crystal & space group & case & measured & theory & remark & result \\
\hline
Gd₂CuO₄ & No. 139 & - & volume = 12.85 Å³/atom (diffraction) & PBE0 & - & cell volume per atom 12.8 A^3/atom \\
AlB2-type ScB₂ & - & - & volume = 10.08 Å³/atom (diffraction) & rVV10 & - & cell volume per atom 10.1 A^3/atom \\
NaSb & No. 14 & - & a = 6.8, b = 6.34, c = 12.48 Å (experimental cell quoted from Crystal Structures 1, on the paper's own axes) & r2SCAN+rVV10 & - & a-axis length 6.731 Å; unit-cell edge length b 6.299 Å; c-axis length 12.370 Å; unit cell parameter beta 117.12 degrees \\
famatinite-type Cu₃SbSe₄ & - & - & - & B3LYP & - & bulk modulus B0 51 GPa \\
MgGa₂S₄ & No. 15 & - & - & r2SCAN+D4 & - & a-axis length 12.737 Å; unit-cell edge length b 22.532 Å; c-axis length 6.386 Å; unit cell parameter beta 108.67 degrees \\
Mg₂Si & No. 225 & r2SCAN-optimized structure & refractive index = 3.65 & HSE06 & on the structure from r²SCAN, of the electrons alone, at long wavelengths & index of refraction (n) 3.59; double refraction 0.000 \\
PdSn2 & I41/acd & - & formation enthalpy = -150 kJ/mol (at 300 K, by direct drop calorimetry) & BLYP & - & ΔHf -0.22 eV/atom \\
Pb2Nb2O3(SeO3)4 & C2/c & - & - & PBE & - & a-axis length 26.996 Å; unit-cell edge length b 7.216 Å; c-axis length 7.842 Å \\
half-Heusler MnNiSb & - & - & - & PBEsol & - & ΔHf -0.14 eV/atom \\
ZrSnS3 & Pnma & - & volume = 23.63 Å³/atom (295 K, diffraction) & vdW-DF3-opt2 & - & cell volume per atom 23.6 A^3/atom \\
B1 FeO & - & - & - & r2SCAN+U & - & calculated Eg (direct) 2.14 eV \\
cubic La2O3 & Ia-3 & - & a = 11.38 Å (bixbyite type) & PBE & - & a-axis length 11.410 Å \\